Crystal & Space group & System & Functional & Remark & Result & experiment \\
\hline
Li$_2$CdSiS$_2$Se$_2$ & C2 & - & PBEsol & - & formation energy -0.90 eV/atom & - \\
Sr$_2$LiAgIn$_4$Pb$_2$ & Amm2 & - & r²SCAN & - & volume 27.6 Å³/atom & - \\
Y$_3$AsOS$_2$ & C2/m & - & MACE-MPA-0 (machine-learned potential) & - & formation energy -2.19 eV/atom & - \\
Zr$_2$Si (dizirconium silicide) & I4/mcm & under uniaxial strain of +0.75% in the [001] direction & r²SCAN & - & lattice constant a 6.621 Å; lattice constant c 5.331 Å; density 5.984 g/cm³; mean distance to the nearest neighbour 2.775 Å; shortest distance from Si to its first shell of neighbours 2.666 Å; longest distance from Si to its first shell of neighbours 2.829 Å & unstrained Zr2Si (C16 tetragonal, I4/mcm): density 5.96 g/cm³; unstrained Zr2Si (CuAl2 type, I4/mcm): a = 6.568 Å \\
Mg$_3$ZnHg$_2$S$_4$Se$_2$ & P1 & - & PET-OMAD-S (machine-learned potential) & - & bulk modulus 56 GPa & - \\
andalusite (Al$_2$SiO$_5$) & - & +5.4% shear, axes [100] and [001] & optPBE-vdW & doubtful: the differences between the cells may be largely numerical noise or rounding & electron effective mass 0.47 m_e & - \\
ZnV$_2$Se$_4$ & C2/m & (001) plane strained biaxially by +1% & r²SCAN & - & lattice constant a 13.84 Å; lattice constant b 3.486 Å; lattice constant c 6.105 Å; density 6.097 g/cm³; mean distance to the nearest neighbour 2.505 Å; shortest distance from Se to its first shell of neighbours 2.454 Å & - \\
LaYO$_3$ (lanthanum yttrium oxide) & Imma & under biaxial strain of +2% in the (100) plane, other dimensions fixed & HSE06 & - & mean distance to the nearest neighbour 2.289 Å; shortest distance from La to its first shell of neighbours 2.353 Å; longest distance from La to its first shell of neighbours 2.480 Å & - \\
CaGaNO & Pca2$_1$ & - & r²SCAN & - & formation energy -1.78 eV/atom & - \\
TiRhPtCu & Pmmm & at a pressure of 3 GPa & PET-OMat-S (machine-learned potential) & - & volume 13.9 Å³/atom & - \\
Sc2VNiO6 & P21/c & - & r²SCAN & - & magnetic moment 0.30 μB/atom & - \\
NiSeO3 & Pnma & - & r²SCAN & not the ground state; doubtful & electron effective mass 2.19 m_e & - \\
Mg$_2$Sc$_2$S$_3$Te$_2$ & P-3m1 & - & BEEF-vdW & - & formation energy -1.26 eV/atom & - \\
InSbTe$_2$ & P4/mmm & - & PET-OMAD-S (machine-learned potential) & - & energy relative to the R-3m order -4.741 meV/atom & - \\
CaS$_2$C$_2$O$_6$H$_6$ & R-3 & in the CaS$_2$C$_2$O$_6$F$_6$ lattice & SOGGA & - & calculated band gap 4.57 eV & - \\
NbSn$_2$ & Fddd & at a pressure of 2 GPa & r²SCAN & - & lattice constant a 5.651 Å; lattice constant b 9.834 Å; lattice constant c 19.09 Å; density 8.272 g/cm³; mean distance to the nearest neighbour 2.877 Å; shortest distance from Sn to its first shell of neighbours 2.854 Å & NbSn2 (Fddd): a = 5.648, b = 9.86, c = 19.127 Å (diffraction, on the paper's own axes); NbSn2 (Fddd) at ambient pressure: density 8.08 g/cm³ \\